Calculated properties

r2SCAN+rVV10 predicts that C6H16N6NiS2 (P-1) has a volume of 9.1 Å³ per atom. In experiments on C6H16N6NiS2 (P-1), the volume is 9.62 Å³/atom (180 K, diffraction).
r2SCAN+rVV10 predicts that TlCu2RuCl8 (P-1) has a volume of 23.9 Å³ per atom.
r²SCAN gives ScCr$_4$Al$_8$ (I4/mmm, no. 139) a volume of 15.8 Å³ per atom.
r2SCAN+rVV10 gives C9H15NO4 (P-1) a volume of 8.0 Å³ per atom.